First-principles data

We ran GGA-PBE on D022 Pd3Ta and found that its lattice constant a is 3.926 Å and its unit cell dimension c is 8.066 Å. As measured, it has a = 3.88, c = 7.978 Å (D022).

We ran r²SCAN+U on mullite-type BiMn2O5 and found that its elastic tensor component C33 is 282 GPa, its elastic tensor component C44 is 80.8 GPa and its elastic tensor component C66 is 70.5 GPa.

We ran GGA-PBE on tetragonal Ba2Cl2Cu3O4 (space group I4/mmm) and found that its net spin moment is 0.07 μ_B/atom.

When orthorhombic BrOTi (space group Pmmn) is calculated with PBE0, the lattice constant a is 3.515 Å, the b is 3.774 Å and the unit cell dimension c is 9.477 Å. As measured, it has a = 3.485 Å (short in-plane axis, on the paper's own axes).